First-principles data

## ordered Mg0.5Zn0.5O [No. 12]
revTPSS results
theoretical minimum vertical band gap: 2.193 eV
lab value: Mg0.5Zn0.5O (alloy, P63mc): band gap = 4.5 eV (film)

## ordered In0.75Ga0.25Te0.25Se0.75 [No. 156]
LAK results
remark: doubtful: it includes the strain energy of another functional's geometry
E_form: -0.6 eV atom⁻¹

## Ti5RhAl10 [No. 99]
PET-OMat-S (machine-learned potential) results
G_Hill: 68.54 GPa
isotropic Young's modulus in the Voigt–Reuss–Hill (VRH) scheme: 170.8 GPa
elastic modulus C11: 179.4 GPa
elastic modulus C12: 75.32 GPa
elastic modulus C13: 77.88 GPa
elastic modulus C33: 188.5 GPa

## MgSnSe2 [No. 99]
LDA results
V/N: 25 Å³/atom

## MgCd2S3 [No. 44], using the MgCd2Se3 cell parameters
PBEsol results
static ε_r: 11

## Sr2ZrTiO6 [I4/m], -0.75% uniaxial strain along [110]
rev-vdW-DF2 results
remark: doubtful
hole eff. mass (directional harmonic avg.): 1.899 m₀

## ditungsten carbide [No. 162], biaxially strained by +2.4% in the (10-10) plane, cell otherwise fixed
r2SCAN results
average nearest-neighbor distance: 2.132 angstrom
min. C–1NN distance: 2.123 angstrom
longest C bond length in the first coordination shell: 2.168 angstrom

## RbGeBrI2 [No. 8], under uniaxial strain of +3.6% in the [001] direction, other dimensions fixed
PBE+D3(BJ) results
electron effective mass: 0.27 m₀

## potassium tetrachloropalladate [No. 123], biaxially strained by -0.75% in the (001) plane
r2SCAN results
out-of-plane strain normal to (001): 0.491 %

## CaWO4 [I41/a], at 6 GPa
PBE results
theoretical minimum vertical band gap: 4.080 eV

## chromium tantalate [No. 109]
PBEsol results
magnetic moment: 0.5 μB/atom

## AlWN2 [P-3m1]
PBEsol results
density of states within about 0.2 eV of the Fermi energy: 0.234 states/eV per atom
Fermi velocity averaged over the Fermi surface: 7.399 10⁵ m/s
G_Hill: 214.0 GPa
isotropic Young's modulus in the Voigt–Reuss–Hill (VRH) scheme: 527.2 GPa
elastic modulus C11: 612.8 GPa
elastic modulus C12: 178.2 GPa

## MgZnSSe [R3m], on the lattice of CdZnSSe
HSE06@PBE results
theoretical electronic band gap: 2.8 eV

## NaCl-type cesium bromide, 1 GPa
GW (G₀W₀@PBE) results
theoretical minimum vertical band gap: 7.028 eV
lab value: CsBr (Pm-3m) at ambient pressure: band gap = 7.18 eV

## SnS2, sheet
PBEsol results
average nearest-neighbor distance: 2.412 angstrom
separation of the outermost nuclei along the surface normal: 3.077 angstrom
unit-cell parameter a: 3.715 angstrom
average Sn-site bond length (4 nearest neighbors): 2.412 angstrom

## BaYbPBr [No. 160], -1.2% strain applied along the [0001] axis
PBE results
unit-cell parameter a: 4.458 angstrom
c-axis length: 22.28 angstrom
density ρ: 5.473 g/cm3
average nearest-neighbor distance: 3.036 angstrom
min. Yb–1NN distance: 2.899 angstrom
longest Yb bond length in the first coordination shell: 3.219 angstrom

## cubic Laves phase NaPt2
r2SCAN results
polycrystalline P-wave velocity: 4.185 km s⁻¹
S-wave velocity of the polycrystalline material: 2.344 km s⁻¹
Debye temperature from elastic wave velocities: 297.8 K

## RuRhCo2 [Cmmm], +1.6% biaxial strain in the (001) plane, other dimensions held
PBEsol results
theoretical electronic band gap: 0.0 eV

## quartz (silica) [No. 154], 4 GPa
PBE results
electron effective mass: 0.48 m₀
lab value: SiO2 (amorphous): electron mass = 0.5 m_e (film, tunnelling effective mass, thermally grown thin oxide, Fowler-Nordheim tunnelling)

## zinc oxide [No. 186]
PBE results
remark: doubtful
mean electronic dielectric constant ε_∞: 5.774
directionally averaged long-wavelength refractive index: 2.403
lab value: ZnO (phase not stated): refractive index = 2.01 (at 589 nm, hexagonal); ZnO (wurtzite, P63mc): electronic permittivity = 3.75

## Hf2ZrGeO8 [R3m]
PBEsol results
density ρ: 8.735 g/cm3
average nearest-neighbor distance: 2.117 angstrom
unit-cell parameter a: 3.526 angstrom
c-axis length: 34.37 angstrom
average Ge-site bond length (8 nearest neighbors): 2.094 angstrom

## ordered Cd0.5Hg0.25Zn0.25S [No. 8]
r²SCAN+rVV10 results
remark: doubtful: it includes the strain energy of another functional's geometry
E_form: -0.7 eV atom⁻¹

## TaSi4Ge5 [I-4m2]
PBEsol results
density ρ: 4.966 g/cm3
average nearest-neighbor distance: 2.413 angstrom
unit-cell parameter a: 3.906 angstrom
c-axis length: 28.77 angstrom
average Ta-site bond length (4 nearest neighbors): 2.536 angstrom

## BiVS4 [No. 10], biaxially strained by +3% in the (100) plane, cell otherwise fixed
PBE+D3(BJ) results
average nearest-neighbor distance: 2.439 angstrom
min. S–1NN distance: 2.342 angstrom
longest S bond length in the first coordination shell: 2.424 angstrom

## LiAgB2Si2 [No. 164], 1.5 GPa
MACE-MPA-0 (machine-learned potential) results
V/N: 13 Å³/atom

## Co3GeSi2 [No. 65], biaxially strained by +1% in the (010) plane
vdW-DF results
theoretical electronic band gap: 0.0 eV

## K2AgInF6 [No. 225]
PBEsol results
unit-cell parameter a: 8.840 angstrom
density ρ: 3.990 g/cm3
average nearest-neighbor distance: 2.314 angstrom

## BaPbZr2O6 [No. 38], biaxially strained by +2.4% in the (001) plane, cell otherwise fixed
PBEsol results
average nearest-neighbor distance: 2.203 angstrom
min. O–1NN distance: 2.022 angstrom
longest O bond length in the first coordination shell: 2.210 angstrom

## alpha-B [R-3m], +1.5% uniaxial strain along [1-100]
PBEsol results
frequency of the lowest Γ-point optical mode (negative values denote imaginary frequencies): 487.8 cm^-1
mean electronic dielectric constant ε_∞: 9.520
directionally averaged long-wavelength refractive index: 3.085
lab value: unstrained B (beta-rhombohedral, R-3m): electronic permittivity = 8.4 (polycrystal, short-wavelength side of the 21 um absorption band); unstrained B (phase not stated): refractive index = 3.1 (at 2000 nm, crystalline)

## vaesite (nickel disulfide), biaxially strained by +2% in the (001) plane, cell otherwise fixed
LDA results
theoretical electronic band gap: 0.0 eV
lab value: unstrained NiS2 (pyrite, Pa-3): band gap = 0.3 eV

## In4CN3 [No. 221], using the Zr4CN3 cell parameters
PBE results
theoretical electronic band gap: 0.0 eV

## dicobalt silicide [No. 194], 4 GPa
AM05 results
theoretical electronic band gap: 0.0 eV
lab value: Co2Si (Pnma) at ambient pressure: band gap = 0 eV (metallic, no gap)